Simulation summary

Au1 Br3 Cs4 (#65) / DFT-PBEsol / directional harmonic mean hole mass ⟨1/m$_{h}$*⟩⁻¹: 1.699 m0 / VRH shear modulus G: 5.43 GPa / Young's modulus E in the Hill approximation: 14.12 GPa / Poisson's ratio (Voigt–Reuss–Hill average): 0.301 / polycrystalline longitudinal sound velocity: 2.096 km/s
B2 N1 P1 (#156) / DFT-HSE06 / calculated energy gap: 1.23 eV
Li1 Pt2 Y1 (#139) / BEEF-vdW / density of states N(E) averaged over approximately E$_{F}$ ± 0.2 eV: 0.367 states/eV per atom / Fermi-surface average of v$_{F}$: 6.739 10⁵ m/s
Ga2AlN2As (P3m1) / DFT-PBEsol (remark: without LO-TO splitting) / top zone-centre optical mode: 682 cm^-1
Sr2Ru4Si3Ge (Amm2) / DFT-PBEsol / mean atomic volume: 18.0 Å³ per atom
stannite Cu$_{2}$HgSnSe$_{4}$, uniaxial [110] strain of +1.5%, laterally clamped / DFT-PBEsol (remark: without LO-TO splitting) / top zone-centre optical mode: 219 cm^-1
S2 Sn1 (#33) / DFT-r2SCAN (remark: without LO-TO splitting) / top zone-centre optical mode: 373 cm^-1; vs expt.: S2 Sn1 (P-3m1): highest zone-centre phonon = 339 cm⁻¹ (single crystal, room-temperature far-infrared reflectivity)
Ag1 La1 Sn1 (#194), lattice fixed to that of MgLaSn / DFT-PBEsol / ρλ figure of merit for c-axis transport: 14.86 10⁻¹⁶ Ω m²
Pt1 S1 Se1 (#12), +2.4% biaxial strain parallel to (100) / optPBE-vdW / mean atomic volume: 23.1 Å³ per atom
La1 Ru3 Ta2 (#123) / HISS / calculated energy gap: 0.00 eV
Mg4S2SeTe (P4mm) / SCAN / CBM effective mass: 0.33 m0
P2 Ru2 Sc1 (#139) / DFT-PBEsol (remark: without LO-TO splitting) / top zone-centre optical mode: 516 cm^-1